Simulation summary

Formula, Space group, System, Functional, Result, measured
ZnCN2, "I-42d, tetragonal", "Hg replacing Zn, 1 in 12", AM05, calculated widest gap near the Fermi level 2.894 eV; calculated gap between filled and empty levels 2.894 eV, undoped ZnCN2 (I-42d): band gap 4.32 eV (indirect gap)
Al5InN4As2, "R3, rhombohedral", -, DD-RSH-CAM, calculated widest gap near the Fermi level 1.606 eV; calculated gap between filled and empty levels 1.606 eV, -
monoclinic Mo2HfO8, "C2/c, monoclinic", "Bi replacing Hf, 1 in 4", HSE06, calculated widest gap near the Fermi level 2.339 eV; calculated gap between filled and empty levels 0.750 eV; net spin moment of the cell 1 μB; largest spin moment on one atom 0.220 μB, -
BS2, P21/c, "C substituting for B (site 2 of 2), 1 in 8", r2SCAN+D3(BJ), calculated widest gap near the Fermi level 1.008 eV; calculated gap between filled and empty levels 1.008 eV, -
ordered Mg0.5Cd0.5S, "P-4m2, tetragonal", "neutral antisite Cd on the S sublattice, 32-atom cell", r2SCAN, calculated widest gap near the Fermi level 2.300 eV; calculated gap between filled and empty levels 0.358 eV, -
Ge7Si5, "Pm, monoclinic", "neutral antisite Si on the Ge sublattice (site 5 of 7), 24-atom cell", HSE06, calculated widest gap near the Fermi level 1.064 eV; calculated gap between filled and empty levels 1.064 eV, -
ordered Sn0.5Ge0.5O2, "Pmmm, orthorhombic", "Sb replacing Sn (site 2 of 2), 1 in 6", PBEsol, calculated widest gap near the Fermi level 0.429 eV; calculated gap between filled and empty levels 0.000 eV, -
LiLuC2O6, R-3, -, DD-RSH-CAM, calculated widest gap near the Fermi level 9.466 eV; calculated gap between filled and empty levels 9.466 eV, -
beta-TaNO, P21/c, "Li substituting for Ta, 1 in 8", LDA, calculated widest gap near the Fermi level 1.566 eV; calculated gap between filled and empty levels 1.566 eV, "undoped TaNO (P21/c): band gap 2.4 eV (powder, diffuse reflectance)"
BeAg2SiS4, I-4, "In substituting for Si, 1 in 5", rev-vdW-DF2, calculated widest gap near the Fermi level 1.965 eV; calculated gap between filled and empty levels 0.000 eV, -
delafossite GaCuO2, "R-3m, rhombohedral", -, HSE06, calculated widest gap near the Fermi level 2.425 eV; calculated gap between filled and empty levels 2.425 eV, "band gap 2.55 eV (powder, optical absorption)"
Ga3AlN4, R3m, -, TASK, calculated widest gap near the Fermi level 3.278 eV; calculated gap between filled and empty levels 3.278 eV, "Al0.25Ga0.75N (alloy, amorphous): optical gap 4.1 eV (film, from transmission cutoff near 300 nm, UV-visible transmission)"
ordered Hg0.25Zn0.75S, "P-43m, cubic", -, DD-RSH-CAM, calculated widest gap near the Fermi level 2.901 eV; calculated gap between filled and empty levels 2.901 eV, -
AlPS3Se, "P1, triclinic", "Hg replacing Al, 1 in 6", OFR2, calculated widest gap near the Fermi level 2.010 eV; calculated gap between filled and empty levels 0.000 eV, -
S4O15I2, "P1, triclinic", -, PBE0-1/3, calculated widest gap near the Fermi level 5.285 eV; calculated gap between filled and empty levels 5.285 eV, -
InSc3S6, "R3, rhombohedral", "Se replacing S (site 2 of 2), 1 in 24", DD-RSH-CAM, calculated widest gap near the Fermi level 2.716 eV; calculated gap between filled and empty levels 2.716 eV, -